First-principles data

crystal & symmetry & method & volume per atom [A^3/atom] & measured \\
\hline
NiTiSb & F-43m & DFT-r2SCAN & 17.3 & volume 16.87 Å³/atom (diffraction) \\
BaBiO3 & Pm-3m & DFT-r2SCAN & 16.7 & BaBiO3 (C2/m): volume 16.51 Å³/atom (diffraction) \\
Fe15O16 & P1 & r²SCAN+U & 10.7 & - \\
Te3Se & C2/m & r²SCAN+rVV10 & 29.6 & - \\